DFT results

Within PET-OMat-S (machine-learned potential), CoCuNi₅Pt [#24] is found to have a modulus of rigidity (Hill average) of 82.15 GPa, a Young's modulus E in the Hill approximation of 216.1 GPa, a highest Γ-point phonon frequency of the simulation cell of 270.6 cm⁻¹, a ΔE_mix vs. P4/mmm PtCoNi₆ and P4/mmm PtCoCu₆ of 12.72 meV per atom, a νH of 0.316 and a polycrystalline longitudinal sound velocity of 5.275 km s⁻¹.
Within EAM (force field), NiPtPdAu [Cm] is found to have a modulus of rigidity (Hill average) of 46.48 GPa, a Young's modulus E in the Hill approximation of 129.1 GPa, a highest Γ-point phonon frequency of the simulation cell of 218.1 cm⁻¹ and a ΔE_mix vs. Pmm2 Pt₂PdAu and Pmm2 Ni₂PdAu of -15.16 meV per atom.
CN₂Nb₃ [#187] was studied in MACE-MPA-0 (machine-learned potential), where its modulus of rigidity (Hill average) equals 120.8 GPa, its Young's modulus E in the Hill approximation equals 323.5 GPa, its second-order elastic constant C11 equals 528.9 GPa, its second-order elastic constant C12 equals 251.3 GPa, its second-order elastic constant C13 equals 211.1 GPa and its second-order elastic constant C33 equals 622.2 GPa.
Co₂Fe₅ [#12] was studied in MEAM (force field), where its modulus of rigidity (Hill average) equals 81.63 GPa, its Young's modulus E in the Hill approximation equals 214.5 GPa, its νH equals 0.314, its polycrystalline longitudinal sound velocity equals 6.073 km s⁻¹, its polycrystalline shear wave velocity equals 3.162 km s⁻¹ and its ΘD (elastic) equals 466.2 K.
Within SevenNet-0 (machine-learned potential), GeMg₂O₆Ti [#146] is found to have a modulus of rigidity (Hill average) of 75.06 GPa, a Young's modulus E in the Hill approximation of 195.0 GPa, a highest Γ-point phonon frequency of the simulation cell of 673.9 cm⁻¹ and a ΔE_mix vs. R32 MgGeO₃ and R32 MgTiO₃ of 5.389 meV per atom.
MgCuIn4S8 [F-43m] was studied in PET-MAD-S 1.6 (machine-learned potential), where its modulus of rigidity (Hill average) equals 24.11 GPa, its Young's modulus E in the Hill approximation equals 65.10 GPa, its highest Γ-point phonon frequency of the simulation cell equals 368.0 cm⁻¹, its ΔE_mix vs. I41/amd CuIn₂S₄ and I41/amd MgIn₂S₄ equals 4.066 meV per atom, its νH equals 0.350 and its polycrystalline longitudinal sound velocity equals 4.884 km s⁻¹.
Within CHGNet 0.3.0 (machine-learned potential), Mn₂O₇V₂ [#12] is found to have a modulus of rigidity (Hill average) of 18.40 GPa, a Young's modulus E in the Hill approximation of 50.96 GPa, a νH of 0.385, a polycrystalline longitudinal sound velocity of 5.175 km s⁻¹, a polycrystalline shear wave velocity of 2.240 km s⁻¹ and a ΘD (elastic) of 317.8 K.
Within SevenNet-l3i5+D3(BJ) (machine-learned potential), BaZrO3 [I4/mcm] is found to have a modulus of rigidity (Hill average) of 67.77 GPa, a Young's modulus E in the Hill approximation of 176.3 GPa, a second-order elastic constant C11 of 248.6 GPa, a second-order elastic constant C12 of 89.32 GPa, a second-order elastic constant C13 of 88.50 GPa and a second-order elastic constant C33 of 301.8 GPa. Experiment gives BaZrO3 (Pm-3m) a shear modulus of 97.2 GPa (polycrystal, 96% dense, 298 K) and a Young's modulus of 240.5 GPa (polycrystal, 96% dense, 298 K).